Computed values

DFT-r2SCAN gives a neutral vacancy on the antimony sublattice (next to 5 La and 1 Y) in orthorhombic YLa3Sb4 (Cmmm, No. 65) (32-atom cell) an average outward relaxation of the first-neighbor shell around the defect of 0.051 angstrom and a maximum displacement of a host atom from its unrelaxed position of 0.146 angstrom.
PET-OMAD-S (machine-learned potential) gives a neutral Pt vacancy (next to 4 Mo and 8 W) in W3Mo3Pt2 (P-4m2) (32-atom cell, from the pure elements) a formation enthalpy of 4.11 eV.
DFT (LDA) gives a bismuth-on-molybdenum substitution (next to 6 Se) in a sheet of Mo2NbSe4Te2 (1 in 6) (remark: doubtful: it includes the strain energy of another functional's geometry) a ΔE_sub of 3.63 eV.
DFT-r2SCAN gives a zinc-on-aluminum substitution (14-fold site) in orthorhombic Al2CuIr (Cmme, No. 67) (1 in 24) (remark: doubtful) a ΔE_sub of 0.55 eV.
DFT-r2SCAN gives a slab model of the (100) surface of TaSiP (about 8 Å thick (on the ordered crystal's own axes), with W for the outermost Ta) an E_vac − EF of 4.85 eV.
r²SCAN50 predicts that a neutral As-on-Sb antisite (site 1 of 2) in In2Ga2AsSb3 (Amm2) (32-atom cell) has a calculated largest energy gap near the Fermi level of 1.723 eV and a calculated electronic gap between occupied and empty levels of 1.723 eV.
vdW-DF-C09 predicts that a neutral Sn interstitial in Zr5Sn3S (P63/mcm) (36-atom cell) (remark: doubtful: the average over energy may be far from the value at the Fermi level itself, and can even change the other way) has a near-Fermi-level density of states (DOS, window half-width ≈ 0.4 eV) of 0.491 states/eV per atom.
MACE-MPA-0 (machine-learned potential) gives tetragonal Sn4NiIr (P4/mmm, No. 123) an elastic stiffness constant C44 of 22.71 GPa, a Poisson's ratio νH in the Hill approximation of 0.359, a longitudinal sound velocity vl (polycrystalline) of 3.650 km s⁻¹, a polycrystalline transverse sound velocity of 1.709 km s⁻¹ and an elastic-constant Debye temperature TD of 206.6 K.
MACE-MPA-0 (machine-learned potential) predicts that the (010) surface of W4Mo4Cr (Fmmm) (14.0 Å film) has a surface energy of 3.41 J/m2.
DFT-PBEsol gives trigonal MoBaSbO6 (P312, No. 149) (remark: doubtful: the cell's symmetry or starting geometry may have kept it from a lower structure) a calculated band gap of 0.00 eV.
DFT-r2SCAN predicts that trigonal Zn4Cd2SeTe5 (P3m1, No. 156) has an a-axis lattice constant of 4.366 angstrom and a lattice constant c of 21.59 angstrom.
DFT-PBEsol gives a hydrogen-on-oxygen substitution (site 4 of 4) in monoclinic Ga4SrO7 (C2/c, No. 15) (1 in 14) a calculated largest energy gap near the Fermi level of 3.109 eV and a calculated electronic gap between occupied and empty levels of 0.000 eV.
DFT-PBEsol gives a (110)-oriented surface of tetragonal ordered Ba0.5Sr0.5Te (P4/mmm, No. 123) (17.0 Å film) a valence band maximum below the vacuum level of 4.34 eV.
DFT-HSE06 predicts that Ga substituting for Te in alpha-TeO2 (P41212) (1 in 8) (remark: doubtful: a hybrid seldom loses a moment, so this one has probably kept a false state from its start) has a calculated largest energy gap near the Fermi level of 3.698 eV, a calculated electronic gap between occupied and empty levels of 0.000 eV, a total magnetization of the cell of 0.000 μ_B and a largest local spin magnetic moment μ_spin of 0.000 μ_B. Measurements on undoped TeO2 (P41212) find a band gap of 3.58 eV (powder, 295 K, diffuse reflectance).
r²SCAN+D3(BJ) gives V substituting for Ta in TaPdCu4 (F-43m) (1 in 4) a DOS spin polarization near EF of 7.14 %, a total magnetization of the cell of 2.28 μ_B and a largest local spin magnetic moment μ_spin of 2.230 μ_B.
HSE06@PBE predicts that monoclinic Al5InSbAs5 (Pm, No. 6) has a calculated band gap of 1.59 eV.
DFT (LDA) gives a slab model of the (010) surface of AlCa2Si (about 11 Å thick (on the ordered crystal's own axes), with Sr for the outermost Ca) a near-Fermi-level density of states (DOS, window half-width ≈ 0.2 eV) of 0.503 states/eV per atom.
DFT-r2SCAN predicts that a neutral Cu vacancy (next to 7 Al and 3 Cu) in ZrCu5Al7 (C2) (26-atom cell) has a near-Fermi-level density of states (DOS, window half-width ≈ 0.4 eV) of 0.254 states/eV per atom.
r²SCAN+rVV10 gives a neutral vacancy on the lanthanum sublattice in rhombohedral FeLa2NaO6 (R-3, No. 148) (30-atom cell) a total magnetization of the cell of 12 μ_B and a largest local spin magnetic moment μ_spin of 2.461 μ_B.
SCAN gives a neutral Pt vacancy (12-fold site) in Pt5AlSi (P4/mmm) (28-atom cell, from the pure elements) (remark: doubtful: it includes the strain energy of another functional's geometry) a formation enthalpy of 1.28 eV.
MS0 predicts that orthorhombic ScCa2O3 (Immm, No. 71) (remark: doubtful: it includes the strain energy of another functional's geometry) has a formation enthalpy of -3.02 eV atom⁻¹.
OFR2 gives the (101) surface of AuAgIn4 (P4/mmm) (15.1 Å film) a near-Fermi-level density of states (DOS, window half-width ≈ 0.2 eV) of 0.436 states/eV per atom.
BEEF-vdW gives a cadmium-on-titanium substitution (next to 10 Pd and 4 Ti) in tetragonal Pd5Ti3 (P4/mmm, No. 123) (1 in 12) (remark: doubtful: it includes the strain energy of another functional's geometry) a ΔE_sub of 1.19 eV.
DFT (LDA) predicts that a silver-on-titanium substitution in NiAs-type TiSe (1 in 18) has a near-Fermi-level density of states (DOS, window half-width ≈ 0.4 eV) of 0.789 states/eV per atom.
DFT-HSE06 gives a (010)-oriented surface of orthorhombic Ag3AuMg (Cmcm, No. 63) (10.4 Å film) an E_vac − EF of 4.02 eV.
DFT-r2SCAN gives hexagonal AlAuTi (P63/mmc, No. 194) a volume of 16.2 Å^3/atom.
DFT (LDA) gives a bismuth-on-titanium substitution in monoclinic Au4Ti (C2/m, No. 12) (1 in 6) (remark: doubtful: it includes the strain energy of another functional's geometry) a ΔE_sub of 2.66 eV.
DFT-HSE06 predicts that a (100)-oriented surface of tetragonal AgMgRbTe2 (I-4m2, No. 119) (13.4 Å film) has an average nearest-neighbor distance of 2.981 angstrom and a smallest interatomic separation of 2.720 angstrom.
DFT-r2SCAN predicts that a manganese-on-nickel substitution in orthorhombic NiMgO2 (Pmmm, No. 47) (1 in 8) has a total magnetization of the cell of 3 μ_B and a largest local spin magnetic moment μ_spin of 4.188 μ_B.
DFT-PBEsol predicts that a (010)-oriented surface of orthorhombic Al3TaTi2 (Cmmm, No. 65) (11.9 Å film) has an E_vac − EF of 4.00 eV.
rev-vdW-DF2+U predicts that Mo substituting for Ge in rutile GeO2 (P42/mnm) (1 in 16) has a total magnetization of the cell of 2 μ_B.
DFT-PBEsol predicts that rhombohedral Zn4La3Mg (R-3m, No. 166) has a formation enthalpy of -0.24 eV atom⁻¹.